Calculated properties

| Formula | Space group | System | Method | Remark | Result | lab value |
|---|---|---|---|---|---|---|
| fcc Co | - | - | DFT-r2SCAN | - | elastic stiffness coefficient c12 169.9 GPa; elastic stiffness coefficient c44 160.6 GPa; largest local spin magnetic moment μ_spin 1.907 Bohr magnetons; ν (Hill average) 0.284; vL (polycrystal) 6.190 km/s; aggregate shear-wave velocity VS 3.402 km/s | C12 160 GPa (298 K), C44 92 GPa (298 K), Poisson's ratio 0.337 (β (fcc), 298 K); Co (P63/mmc): transverse speed of sound 3.049 km/s (298 K); Co (cubic close-packed (fcc), nanocrystalline, Fm-3m): ordered moment 1.8 μB (film, 21.6 nm, for Co, 300 K, SQUID magnetometry); Co (hcp, P63/mmc): longitudinal speed of sound 5730 m/s (293 K) |
| In4P3N | P-43m | +0.8% biaxial strain in the (001) plane | MACE-MPA-0 (machine-learned potential) | - | atomic volume 23.6 Å³ per atom | - |
| CoNiSi | F-43m | on the lattice of PtNiSi | DFT (LDA) | - | near-Fermi-level density of states (DOS, window half-width ≈ 0.2 eV) 1.798 states/eV per atom; average vF 1.759 10⁵ m/s; near-EF spin polarization -67.15 %; largest local spin magnetic moment μ_spin 1.268 Bohr magnetons | - |
| AlBN2 | Pmma | at 1.5 GPa | rev-vdW-DF2 | - | computed energy gap 2.30 eV | - |
| CdZnSe2 | R3m | - | DFT-PBEsol | - | atomic volume 25.3 Å³ per atom | - |
| LaSc2N3 | P-3m1 | - | DFT-PBEsol | - | bulk modulus 170 GPa | - |
| FeNiBr4 | C2/m | on the lattice of FeNiCl4 | rev-vdW-DF2 | - | average distance from each atom to its closest neighbor 2.482 Å; average distance from the Br site to its 3 nearest neighbors 2.497 Å | - |
| HfTi2SiO8 | Pmmm | at 7.5 GPa | DFT-PBE | - | harmonic mean of the directional hole effective masses 2.188 m0 | - |
| NbW2Mo | Pmmm | +1.12% shear strain between [100] and [001] | DFT-PBEsol | - | near-Fermi-level density of states (DOS, window half-width ≈ 0.2 eV) 0.420 states/eV per atom; average vF 7.681 10⁵ m/s; E_strain 0.539 meV per atom; shear stress 1.048 GPa | - |
| Li2MnF6 | P-31c | - | DFT-PBE | - | largest local spin magnetic moment μ_spin 2.690 Bohr magnetons | - |
| Mg2ScPO2 | I4/mmm | - | SevenNet-l3i5 (machine-learned potential) | - | minimum optical phonon frequency ω_min at the Γ point (imaginary modes negative) -109.2 cm-1 | - |
| Fe3GaBi | R-3m | - | DFT-PBE | - | atomic volume 15.5 Å³ per atom | - |
| Al3P2As | P3m1 | - | DFT-PBE | - | aggregate shear-wave velocity VS 4.062 km/s; Debye temperature from elastic wave velocities 480.8 K | - |
| InGaN2 | P3m1 | - | DFT (LDA) | - | computed energy gap 0.39 eV | In0.5Ga0.5N (alloy, wurtzite, P63mc): band gap 1.75 eV (film, 295 K, optical absorption) |
| Pb2SSe | P3m1 | - | DFT-PBEsol | - | average electron effective mass 0.29 m0 | - |
| TaSbS5 | I4mm | - | MACE-MPA-0 (machine-learned potential) | - | atomic volume 35.5 Å³ per atom | - |
| BaSrNBr | R3m | +2.4% uniaxial strain along [0001], other dimensions held | DFT-PBEsol | - | E_strain 3.818 meV per atom; uniaxial tensile stress (negative in compression) 1.943 GPa | - |
| HfNbN2 | C2 | - | AM05 | doubtful: it includes the strain energy of another functional's geometry | formation energy -1.48 eV/atom | - |
| Pt2S2SeTe | Cm | - | DFT (LDA) | - | computed energy gap 0.00 eV | - |
| Li5TaO5 | C2/m | - | DFT (LDA) | - | atomic volume 9.4 Å³ per atom | - |
| TaNbB2 | Amm2 | +3% uniaxial strain along [100], other dimensions held | DFT-PBEsol | - | average distance from each atom to its closest neighbor 2.174 Å; minimum first-shell distance around Ta 2.416 Å; maximum first-shell bond length around tantalum 2.549 Å | - |
| Ga4P3As | Cm | +3% uniaxial strain along [010], other dimensions held | PET-OMAD-S (machine-learned potential) | - | E_strain 7.840 meV per atom; uniaxial tensile stress (negative in compression) 3.913 GPa | - |
| W2Mo2S7Se | Cm | - | rev-vdW-DF2 | - | formation energy -1.02 eV/atom | - |
| Ga3Al2As5 | I-4m2 | - | WC | - | average electron effective mass 0.05 m0 | - |